First-principles data

[DFT-PBEsol] BaCaCu₈Sb₄ (space group C2/m, no. 12): average volume per atom = 19 Å^3/atom
[PET-OMat-S (machine-learned potential)] NiIr₂Se₄ (space group C2/m, no. 12), uniaxial strain ε = -2.4% along [001]: average volume per atom = 19 Å^3/atom
[r2SCAN+rVV10] CoPtIr2Si5 (space group P3m1): average volume per atom = 15 Å^3/atom
[BLYP] Nb₂TaMo (space group Fm3̄m, no. 225): average volume per atom = 18 Å^3/atom
[DFT-r2SCAN] HfTi₃CN₂ (space group P1, no. 1), uniaxial strain ε = -1.6% along [100]: average volume per atom = 12 Å^3/atom
[DFT-HSE06] YC (yttrium monocarbide) (space group Fm3̄m, no. 225): average volume per atom = 16 Å^3/atom
[DFT (LDA)] cubic perovskite strontium metasilicate, (001) in-plane biaxial strain of -1%: average volume per atom = 9 Å^3/atom; vs expt.: unstrained SrSiO3 (C2/c): volume = 14.87 Å³/atom (293 K, diffraction)
[DFT-r2SCAN] CsH (cesium hydride) (space group Pm3̄m, no. 221), (111) in-plane biaxial strain of +1%: average volume per atom = 28 Å^3/atom; vs expt.: unstrained CsH (Fm-3m): volume = 32.40 Å³/atom (diffraction)
[DFT-PBEsol] Ni3Ag3Sn2 (space group P4mm), -2.4% biaxial strain in the (001) plane: average volume per atom = 15 Å^3/atom
[DFT-PBEsol] BaRh2Sb2 (space group I4/mmm): average volume per atom = 24 Å^3/atom
[DFT-PBEsol] Ba₂Ca₂Zn₂AsPBi₂ (space group Cm, no. 8), 3 GPa: average volume per atom = 27 Å^3/atom
[PET-OMat-S (machine-learned potential)] Zr₃Fe₂Au (space group P4/mmm, no. 123): average volume per atom = 17 Å^3/atom